Computed values

crystal  symmetry  theory  shear modulus [GPa]  Young's modulus [GPa]  Poisson ratio  density [g/cm³]  hydrostatic bulk modulus [GPa]  universal anisotropy index  experiment
NiPd2Te6  P-31m  r²SCAN+rVV10  27.3  71.1  0.30  8.00  56.3  1.2  -
orthorhombic MnNdO3  -  r²SCAN+U  68.9  179  0.30  6.80  141  0.93  -
TiScO  P4/nmm, No. 129  r2SCAN  75.4  193  0.28  4.51  148  0.49  -
Nb3Sc2Ge3  Amm2, No. 38  r2SCAN  81.0  204  0.26  6.77  140  0.25  -
BaMg2Zn2Sn2  R-3m  r2SCAN  23.2  58.9  0.27  5.26  42.4  2.0  -
MnZnMg14O16  P4/mmm, No. 123  r²SCAN+U  124  298  0.20  3.94  167  0.18  -
Zr3Mn8In  P3m1  r2SCAN  66.0  154  0.17  6.94  77.2  0.07  -
GaCo2SrN  Cmcm, No. 63  r2SCAN  57.2  143  0.25  6.43  96.1  0.38  -
Cu5Au5Al2  C2/m  r2SCAN  33.9  94.7  0.39  12.9  150  2.0  -
PbAu2  Fd-3m, No. 227  r2SCAN  22.3  62.1  0.39  15.3  95.9  0.00  -
CoNi3  Cmmm  r2SCAN  100  261  0.30  9.22  219  1.2  -
Fe2Y5B6  R-3m, No. 166  r2SCAN  68.3  161  0.18  5.11  78.5  0.86  -
HfMg2BiO6  R3, No. 146  r2SCAN  77.8  197  0.27  7.39  138  0.08  -
Ti6C5O  C2/m, No. 12  r2SCAN  199  475  0.19  5.00  258  0.00  -
CuIrSr  Imma, No. 74  r2SCAN  40.3  107  0.33  10.2  102  0.51  -
GdSF  P4/nmm, No. 129  r2SCAN  58.1  148  0.28  6.86  111  0.10  density 6.85 g/cm³ (tetragonal PbFCl type, X-ray density)
GaRhRuGe  F-43m, No. 216  r2SCAN  69.8  189  0.36  10.5  218  0.70  -
NbTiB2  Amm2, No. 38  r2SCAN  199  469  0.18  6.13  243  0.09  -
AuAg2SbS4  Pmn21, No. 31  r2SCAN  10.2  28.0  0.38  5.75  36.7  4.5  -
BaPdCu2Ga4  R-3m  r2SCAN  32.7  85.4  0.31  7.12  72.5  2.3  -
TiCr2Ag2Se6  P-31m, No. 162  r2SCAN  19.3  52.8  0.36  6.01  63.8  2.3  -
NbTaAs4  Cm, No. 8  r2SCAN  101  245  0.21  8.75  138  0.26  -
1T-TiTe2  P-3m1, No. 164  r²SCAN+rVV10  20.5  50.3  0.23  6.14  27.5  1.4  density 6.24 g/cm³, bulk modulus 28.6 GPa (1T, CdI2-type trigonal, powder, high-pressure synchrotron XRD)
InNb5  P4/mmm, No. 123  r2SCAN  47.1  129  0.37  8.63  159  0.38  -